{"formula": "Ag2Mn3VO8", "sg": "R-3m", "xc": "PET-OMat-S (machine-learned potential)", "mean atomic volume [A^3/atom]": 12.2}
{"formula": "hexagonal TiMoN2", "sg": "P-6m2", "xc": "DFT (LDA)", "mean atomic volume [A^3/atom]": 9.4}
{"formula": "rhombohedral BiCu3S3", "sg": "R-3", "case": "+1.6% biaxial strain in the (0001) plane", "xc": "PET-OMAD-S+D3(BJ) (machine-learned potential)", "mean atomic volume [A^3/atom]": 17.4, "measured": "unstrained BiCu3S3 (P212121): volume 19.26 Å³/atom (diffraction)"}
{"formula": "MgI2", "sg": "R-3m", "xc": "PBE+D4", "mean atomic volume [A^3/atom]": 33.8, "measured": "MgI2 (P-3m1): volume 34.18 Å³/atom (150 K, diffraction)"}
{"formula": "cubic Fe7Co", "sg": "Im-3m", "xc": "DFT (LDA)", "mean atomic volume [A^3/atom]": 10.5}
{"formula": "vacancy-ordered double perovskite Cs2PtCl6", "xc": "CHGNet 0.3.0 (machine-learned potential)", "mean atomic volume [A^3/atom]": 31.7, "measured": "volume 29.41 Å³/atom (diffraction)"}
{"formula": "orthorhombic Mn2Fe3Ni7", "sg": "Fmmm", "case": "-1% biaxial strain in the (001) plane", "xc": "MEAM (force field)", "mean atomic volume [A^3/atom]": 11.3}
{"formula": "ferroelectric orthorhombic ZrO2", "case": "-1.2% uniaxial strain along [100]", "xc": "DFT (r2SCAN)", "mean atomic volume [A^3/atom]": 11.3, "measured": "unstrained ZrO2 (Pca21): volume 11.28 Å³/atom (diffraction)"}
{"formula": "orthorhombic Pb2O3", "sg": "Cmcm", "case": "-1% uniaxial strain along [100]", "xc": "DFT-PBEsol", "mean atomic volume [A^3/atom]": 15.1, "measured": "unstrained Pb2O3 (P21/c): volume 15.28 Å³/atom (diffraction)"}
{"formula": "cubic SrRuO3", "sg": "Pm-3m", "xc": "DFT-PBEsol", "mean atomic volume [A^3/atom]": 11.9, "measured": "SrRuO3 (Pnma): volume 12.08 Å³/atom (diffraction)"}
{"formula": "orthorhombic Ta3WN4", "sg": "Imm2", "case": "+2% biaxial strain in the (010) plane", "xc": "DFT-PBEsol", "mean atomic volume [A^3/atom]": 10.8}
{"formula": "monoclinic TaTiPd2Si4", "sg": "Pm", "case": "at 10 GPa", "xc": "DFT (r2SCAN)", "mean atomic volume [A^3/atom]": 14.1}
{"formula": "orthorhombic Ga2PAs", "sg": "Pmm2", "xc": "GFN1-xTB (tight binding)", "mean atomic volume [A^3/atom]": 23.2}
{"formula": "KNbO3", "sg": "Amm2", "case": "-1% uniaxial strain along [100]", "xc": "PET-OMAD-S+D3(BJ) (machine-learned potential)", "mean atomic volume [A^3/atom]": 12.5, "measured": "unstrained KNbO3 (Amm2): volume 12.94 Å³/atom (diffraction)"}
{"formula": "tetragonal Li2SrTa2O7", "sg": "I4/mmm", "case": "-1.2% biaxial strain in the (001) plane", "xc": "DFT-PBE", "mean atomic volume [A^3/atom]": 12.1, "measured": "unstrained Li2SrTa2O7 (I4/mmm): volume 11.83 Å³/atom (diffraction)"}
{"formula": "orthorhombic AlGa3N4", "sg": "Pmm2", "xc": "DFT (LDA)", "mean atomic volume [A^3/atom]": 12.4}